Task: estimate the DFT (PBEsol) result for stannite Cu2HgGeS4 (space group I-42m) (-1.5% uniaxial strain along [110]).
Answer: atomic volume 19 Å³ per atom
As measured, unstrained Cu2HgGeS4 (I-42m) has a volume of 19.84 Å³/atom (diffraction).

Q: What does HSE12s give for Mg₂Sc₂Cu₃Zn intermetallic (space group P4̄m2, No. 115) (constrained to the Mg₂Sc₂Au₃Zn lattice)?
A: The N(E) within ~0.2 eV of E_F is 0.603 states/eV per atom.